DFT results

We ran DFT-r2SCAN on KBaPdF6 (Cm) and found that its atomic volume is 14.8 Å^3/atom.
We ran r2SCAN+rVV10 on RbOsCl2F6 (Pmmn) and found that its atomic volume is 19.5 Å^3/atom.
When Ti2IrPdCu2Al2 (P-4m2) is calculated with DFT-r2SCAN, the atomic volume is 14.1 Å^3/atom.
We ran DFT-r2SCAN on Sc2RhPdAl4 (Amm2) and found that its atomic volume is 17.1 Å^3/atom.
We ran DFT-r2SCAN on Zr2Pd2InBi (I-42d) and found that its atomic volume is 22.1 Å^3/atom.
We ran DFT-r2SCAN on CaAg2MgCl6 (R3) and found that its atomic volume is 23.8 Å^3/atom.
We ran r2SCAN+rVV10 on Tl4Nd3TmS8 (R-3m) and found that its atomic volume is 27.0 Å^3/atom.
We ran DFT-r2SCAN on Fe3PdAs8 (P2/m) and found that its atomic volume is 16.1 Å^3/atom.
When Ce6ZnSi2S14 (P3) is calculated with DFT-r2SCAN, the atomic volume is 22.8 Å^3/atom.
We ran DFT-r2SCAN on NbFeGa (Imma) and found that its atomic volume is 14.4 Å^3/atom.
We ran DFT-r2SCAN on Y3RuZn2 (P4/mmm) and found that its atomic volume is 21.6 Å^3/atom.
When IrZn3 (I4/mmm) is calculated with DFT-r2SCAN, the atomic volume is 13.6 Å^3/atom.
We ran r2SCAN+U on Ce4U2O11 (C2) and found that its atomic volume is 14.8 Å^3/atom.
When Sr2Pd3ZnGe4 (P-4m2) is calculated with DFT-r2SCAN, the atomic volume is 19.8 Å^3/atom.
We ran r2SCAN+rVV10 on C12H12N2O7 (P2_12_12) and found that its atomic volume is 9.1 Å^3/atom. Measurements on it find a volume of 9.60 Å³/atom (296 K, diffraction).
When SrMn3I8 (R-3m) is calculated with r2SCAN+U+rVV10, the atomic volume is 36.9 Å^3/atom.
We ran r2SCAN+rVV10 on ordered Sr0.5Ca0.5As (P-62m) and found that its atomic volume is 28.4 Å^3/atom.
When Y2MgIn (P4/mmm) is calculated with DFT-r2SCAN, the atomic volume is 26.8 Å^3/atom.
We ran DFT-r2SCAN on Ba3Ag2Al4 (C2/m) and found that its atomic volume is 30.1 Å^3/atom.
When Fe2TiGe (P4/mmm) is calculated with DFT-r2SCAN, the atomic volume is 13.5 Å^3/atom.
We ran DFT-r2SCAN on Pd7Cu2Au3 (Fmmm) and found that its atomic volume is 15.1 Å^3/atom.
We ran DFT-r2SCAN on RbUO3F (P2_1/m) and found that its atomic volume is 16.7 Å^3/atom.
We ran r2SCAN+rVV10 on Tl2US4 (Pbam) and found that its atomic volume is 27.4 Å^3/atom.
We ran r2SCAN+U on Ni3CoF8 (C222) and found that its atomic volume is 12.4 Å^3/atom.